| compound | symmetry | case | functional | remark | result | measured |
|---|---|---|---|---|---|---|
| CaZrN2 | R-3m | - | DD-r2SCANH | - | calculated E_gap 1.5 eV | - |
| chalcopyrite silver gallium sulfide | I-42d | biaxially strained by +3.6% in the (100) plane | r²SCAN | doubtful: two programs disagree under PBEsol | calculated minimum direct band gap 1.430 eV | unstrained AgGaS2 (I-42d): band gap = 2.7 eV (300 K, thermal gap) |
| CoTiCl6 | R-3 | - | r²SCAN | - | volume 22 A^3/atom | - |
| RuNi6Cu | P4/mmm | - | PBEsol | without LO-TO splitting | highest Γ-point phonon frequency 295 1/cm | - |
| Ta3Ir2 | P4/mmm | - | SOGGA11 | - | near-Fermi-level density of states (DOS, window half-width ≈ 0.2 eV) 0.852 states/eV per atom | - |
| ilmenite-type zinc metasilicate | R-3 | uniaxial strain ε = +1.2% along [0001] | r²SCAN | - | m_e* 0.36 mₑ | - |
| La2Zn3In5 | C2 | - | MACE-MPA-0 (machine-learned potential) | without LO-TO splitting | highest Γ-point phonon frequency 190 1/cm | - |
| Hf3Pd4Si4 | Immm | - | HSE06 | - | volume 16 A^3/atom | - |
| Ba2SnP2 | Immm | - | MACE-MPA-0 (machine-learned potential) | - | G_Hill 23.04 GPa; Hill-averaged Young's modulus 59.12 GPa; Poisson's ratio from the Hill-averaged bulk and shear moduli 0.283; longitudinal sound speed in the polycrystalline material 3.809 km/s; transverse acoustic velocity v_T in polycrystalline form 2.096 km/s; Θ_D (elastic) 226.8 K | - |
| W3ReMn8 | P3m1 | - | r²SCAN | - | near-Fermi-level density of states (DOS, window half-width ≈ 0.4 eV) 1.104 states/eV per atom | - |
| MnCoPt6Ni6 | Cm | - | MACE-MPA-0 (machine-learned potential) | - | softest optical mode frequency at q = 0 (negative if unstable) 41.77 1/cm | - |
| HfTiSi4C6 | Cm | - | HSE06 | - | calculated E_gap 1.5 eV | - |
| Hf4CoGa | P4/mcc | - | PBEsol | - | near-Fermi-level density of states (DOS, window half-width ≈ 0.4 eV) 1.154 states/eV per atom | - |
| Hf5Te4 | I4/m | - | HSE06 | - | near-Fermi-level density of states (DOS, window half-width ≈ 0.2 eV) 0.393 states/eV per atom | - |
| CdSiP2 | P-4m2 | - | BLYP | - | volume 23 A^3/atom | - |
| MoTi3NiSi7 | Pmm2 | - | optPBE-vdW | - | formation enthalpy -0.1 eV atom⁻¹ | - |
| Mn2Pd3Ni3 | Pmmm | - | SevenNet-l3i5 (machine-learned potential) | - | softest optical mode frequency at q = 0 (negative if unstable) 92.53 1/cm | - |
| In3AlP3As | P3m1 | -1.5% biaxial strain in the (0001) plane | DD-r2SCANH | - | calculated minimum direct band gap 1.490 eV | - |
| CdZn3Te4 | I-42m | - | PBEsol | - | elastic stiffness c33 65.97 GPa; elastic stiffness c44 28.14 GPa; Poisson's ratio from the Hill-averaged bulk and shear moduli 0.310; longitudinal sound speed in the polycrystalline material 3.624 km/s; transverse acoustic velocity v_T in polycrystalline form 1.903 km/s; Θ_D (elastic) 205.2 K | - |
| BaCaCu8P4 | C2/m | biaxially strained by -0.75% in the (100) plane | PET-OMat-S (machine-learned potential) | - | strain energy 0.871 meV atom⁻¹; average in-plane stress (σ_xx + σ_yy)/2 (tensile > 0) -1.120 GPa | - |
| Mg3Y3RhAgAu | P-6 | - | MN12-SX | - | calculated E_gap 0.0 eV | - |
| C12H10Cl2HgN2O4 | P-1 | - | HSE06+D3 | - | volume 11 A^3/atom | volume = 11.63 Å³/atom (298 K, diffraction) |
| Ca4Sn3O10 | I4/mmm | - | N12 | - | orientationally averaged effective hole mass (harmonic average) 1.235 mₑ | - |
| LaAlOSe2 | P4/nmm | - | PBE0 | - | calculated minimum direct band gap 2.966 eV | - |